r²SCAN+rVV10+SOC predicts that SrZn5 (#191) has a ΔH_f of -0.23 eV/atom.
DFT-r2SCAN gives ZrV4W (F-43m) (at 3 GPa) a volume of 14.9 Å³ per atom.
r²SCAN+D3(BJ) predicts that S2Se4Zr3 (#156) has a m_e* of 0.56 m_0.
HISS gives CdCuInS3 (#8) a calculated electronic band gap of 1.73 eV.
DSH gives AlBGa2N4 (#111) (shear strain of +0.75% between the [100] and [001] directions) a calculated direct band gap of 4.704 eV.
HSE12s predicts that BaBi2O2SrTe3 (#8) (keeping the BaSrBi2O2Se3 lattice) has a calculated direct band gap of 1.541 eV.
DFT-PBEsol predicts that AgCuMgSnTe4 (#82) has a volume of 30.9 Å³ per atom.
PET-OMat-S (machine-learned potential) gives K2CdGeSe4 (I-42m) (remark: without LO-TO splitting) a highest phonon wavenumber at q = 0 (without LO–TO splitting) of 258 1/cm.
EAM (force field) predicts that AlNi6Zr (#123) ((110) biaxial strain, ε = +1.5%) has a lowest optical phonon frequency at Γ (imaginary shown as negative) of 104.5 1/cm.
DFT-r2SCAN gives Fr2H6Pd (#225) (under 3 GPa pressure) (remark: without LO-TO splitting) a highest phonon wavenumber at q = 0 (without LO–TO splitting) of 1995 1/cm.
DFT-PBEsol gives Cl2CrF4W (#12) (remark: doubtful: the cell and its end members may not have kept one structure) a mixing energy relative to CrWF6 and CrWCl6 in the R-3 structure of 25.96 meV atom⁻¹.
DFT-HSE06 gives AuBr3Cs4 (#65) a volume of 50.2 Å³ per atom.
DFT-PBEsol gives Cu2MnSe2SiTe2 (#42) a lowest optical phonon frequency at Γ (imaginary shown as negative) of 40.62 1/cm.
DD-r²SCANH gives bixbyite In2O3 (Ia-3) (+3% biaxial strain in the (111) plane) a calculated direct band gap of 3.224 eV. Experimentally, unstrained In2O3 (cubic bixbyite, Ia-3) has a band gap of 2.9 eV.
DFT-r2SCAN gives AsAu2Ca2P (#156) (shear strain of +1.8% between the [0001] and [11-20] directions) (remark: doubtful) a lowest optical phonon frequency at Γ (imaginary shown as negative) of 42.13 1/cm.
DFT (LDA) predicts that Ge2MoSi2Ti (#38) (+2% uniaxial deformation along [001]) has a volume of 14.2 Å³ per atom.
rVV10 predicts that S4Te2Zr3 (#156) has a C33 of 41.77 GPa, a C44 of 9.68 GPa and a Poisson's ratio ν_H in the Hill approximation of 0.254.
DFT-PBEsol gives B2NP (#115) (remark: doubtful: the gap is so narrow that the bands may be inverted) a m_e* of 0.23 m_0.
PBEsol+D3(BJ)-ATM gives GeO4Sr2 (#139) a volume of 12.6 Å³ per atom.
DFT-PBEsol gives AlN2Y (#156) a Debye temperature from elastic wave velocities of 439.4 K.
PET-OMat-S (machine-learned potential) gives beta-Bi2O11Ti4 ((001) biaxial strain, ε = +1%) a strain energy of 1.973 meV atom⁻¹ and an average in-plane stress (tensile positive) of 2.475 GPa.
DFT (LDA) gives CoO6Sn2Zn (#146) a density of states within about 0.2 eV of the Fermi energy of 0.723 states/eV per atom, a spin polarization ratio near the Fermi energy of -99.51 % and a largest atomic spin magnetic moment of 2.542 μ_B.
DFT-HSE06 gives Cl4Cs2Yb (#139) a calculated electronic band gap of 2.77 eV.
DFT-HSE06 predicts that GaN2Sc (#164) has a calculated direct band gap of 2.094 eV.